First-principles data

PBEsol gives UGeSe [I4/mmm, tetragonal] (+1% uniaxial deformation along [001]) an average volume per atom of 20.5 Å³ per atom. In experiments on unstrained UGeSe (I4/mmm), the volume is 21.87 Å³/atom (diffraction).

PBEsol gives lanthanum manganese platinum arsenide (La₂MnPt₃As₄) [P4̄m2, tetragonal] (↑↓↑↓ spin stacking of (001) planes) an average volume per atom of 19.2 Å³ per atom.